| Compound | Space group | System | Theory | Remark | Result | measured |
|---|---|---|---|---|---|---|
| spinel mercury chromium sulfide | - | -3% [110] uniaxial strain, lateral dimensions fixed | GGA-PBEsol | - | density of states within about 0.4 eV of the Fermi level 0.237 states/eV per atom; spin polarisation near the Fermi level 83.57 %; largest spin moment on one atom 2.842 μB; energy relative to the unstrained cell 8.003 meV/atom; uniaxial stress, positive in tension -4.308 GPa | unstrained HgCr2S4 (Fd-3m): ordered moment 2.71 μB (for Cr, 4.2 K) |
| monoclinic C2SiTa | Pm | biaxial ε∥ = +2%, (001) plane | GGA-PBE | - | density of states within about 0.4 eV of the Fermi level 0.278 states/eV per atom | - |
| CdMnSe2 | R-3m | -1.2% biaxial strain in the (0001) plane | GGA-PBEsol | - | density of states within about 0.4 eV of the Fermi level 0.239 states/eV per atom; largest spin moment on one atom 4.149 μB; energy relative to the unstrained cell 1.853 meV/atom; mean in-plane stress, positive in tension -1.133 GPa | - |
| hexagonal Ga6Ir6Mg | P6/mmm | under 8 GPa | GGA-PBE | - | density of states within about 0.4 eV of the Fermi level 0.599 states/eV per atom | - |
| SnPb5C4Ge2 | P3m1 | - | LDA | - | density of states within about 0.4 eV of the Fermi level 0.193 states/eV per atom | - |
| cubic Fe2GeO4 | Fd-3m | - | GGA-PBEsol | - | density of states within about 0.4 eV of the Fermi level 0.473 states/eV per atom; spin polarisation near the Fermi level -97.91 %; largest spin moment on one atom 3.704 μB | ordered moment 4.05 μB (for Fe, the largest amplitude of a modulated moment, at 1.8 K, by neutron diffraction, on a powder) |
| orthorhombic GeIrMoSi | Pmm2 | under 3 GPa | WC | - | density of states within about 0.4 eV of the Fermi level 0.531 states/eV per atom | - |
| cubic Fe4NaSb12 | Im-3 | - | r²SCAN | - | density of states within about 0.4 eV of the Fermi level 0.384 states/eV per atom; spin polarisation near the Fermi level -76.48 %; largest spin moment on one atom 1.118 μB | ordered moment 0.25 μB (for Fe) |
| ScRh6C2Te2 | Pm | - | GGA-PBEsol | - | density of states within about 0.4 eV of the Fermi level 0.599 states/eV per atom | - |
| trigonal Ge2Te5Y2 | P-3m1 | P-3m1 site ordering, fraction of unlike pairs = 43% | optB88-vdW | doubtful | density of states within about 0.4 eV of the Fermi level 0.169 states/eV per atom | - |
| MnP-type PdGe | Pnma | - | GGA-PBEsol | - | density of states within about 0.4 eV of the Fermi level 0.278 states/eV per atom | - |
| cubic O6Os2Rb | Fd-3m | +3% biaxial (001) strain at constant perpendicular cell length | WC | - | density of states within about 0.4 eV of the Fermi level 0.639 states/eV per atom | - |
| hexagonal Co6Ge5SiZr | P-6m2 | +1% uniaxial deformation along [1-100] | GGA-PBEsol | - | density of states within about 0.4 eV of the Fermi level 0.718 states/eV per atom; energy relative to the unstrained cell 1.039 meV/atom; uniaxial stress, positive in tension 2.794 GPa | - |
| As2AlB3N6 | P3m1 | at 2 GPa | GFN1-xTB (tight binding) | - | density of states within about 0.4 eV of the Fermi level 0.234 states/eV per atom | - |
| monoclinic Al2In4N3Sb3 | Cm | - | LDA | doubtful | density of states within about 0.4 eV of the Fermi level 0.230 states/eV per atom | - |
| Nb4AlTe8 | F-43m | +1.5% biaxial strain in the (111) plane | r²SCAN | - | density of states within about 0.4 eV of the Fermi level 0.476 states/eV per atom | - |
| Ta2Mo2Se7Te | Pm | - | PBE+D3(BJ) | - | density of states within about 0.4 eV of the Fermi level 0.371 states/eV per atom | - |
| monoclinic AlAsIn2N2 | Pm | biaxial ε∥ = +1.6%, (010) plane | rVV10 | - | density of states within about 0.4 eV of the Fermi level 0.161 states/eV per atom | - |
| PdP6H12O4 | C2/m | - | revTPSS | - | density of states within about 0.4 eV of the Fermi level 0.131 states/eV per atom | - |
| trigonal Co8MoNbTa2 | P3m1 | +2.4% biaxial (0001) strain at constant perpendicular cell length | GGA-PBE | - | density of states within about 0.4 eV of the Fermi level 1.538 states/eV per atom; spin polarisation near the Fermi level -13.97 %; largest spin moment on one atom 1.284 μB; mean in-plane stress, positive in tension 10.86 GPa | - |
| orthorhombic Co3NiSi8 | Pmmm | - | revPBE | - | density of states within about 0.4 eV of the Fermi level 0.274 states/eV per atom | - |
| rhombohedral N7NbTi6 | R-3m | under 6 GPa | r²SCAN | - | density of states within about 0.4 eV of the Fermi level 0.404 states/eV per atom | - |
| TiRu3O8 | C2/m | -1% uniaxial strain along [001] | r²SCAN | - | density of states within about 0.4 eV of the Fermi level 0.634 states/eV per atom; energy relative to the unstrained cell 0.437 meV/atom; uniaxial stress, positive in tension -1.123 GPa | - |
| Sb3Al3P5As | Pmm2 | on the lattice of Ga3Al3P5As | GGA-PBE | - | density of states within about 0.4 eV of the Fermi level 0.316 states/eV per atom | - |
| TaVO5 | Cmmm | at 1.5 GPa | r²SCAN | - | density of states within about 0.4 eV of the Fermi level 0.105 states/eV per atom | - |
| tetragonal Li5Sn7 | I4mm | in the Ir5Sn7 lattice | vdW-DF | - | density of states within about 0.4 eV of the Fermi level 0.392 states/eV per atom | - |
| TaNbC2 | Pm | on the lattice of TaNbN2 | GGA-PBEsol | - | density of states within about 0.4 eV of the Fermi level 0.479 states/eV per atom | - |
| trigonal C4Ge2Si5Sn | P3m1 | +2.4% [1-100] uniaxial strain, lateral dimensions fixed | GGA-PBE | - | density of states within about 0.4 eV of the Fermi level 0.157 states/eV per atom; uniaxial stress, positive in tension 4.344 GPa | - |
| orthorhombic Re2SeTe3 | Imm2 | - | GGA-PBE | - | density of states within about 0.4 eV of the Fermi level 0.567 states/eV per atom | - |
| cubic CrGa4 | Im-3m | - | GGA-PBEsol | - | density of states within about 0.4 eV of the Fermi level 0.139 states/eV per atom | - |
| Nb3AsP2 | Cm | Cm order with 42% unlike pairs | TPSS | - | density of states within about 0.4 eV of the Fermi level 0.271 states/eV per atom | - |
| monoclinic AsNb5P5Ta | Cm | - | GGA-PBE | - | density of states within about 0.4 eV of the Fermi level 0.261 states/eV per atom | - |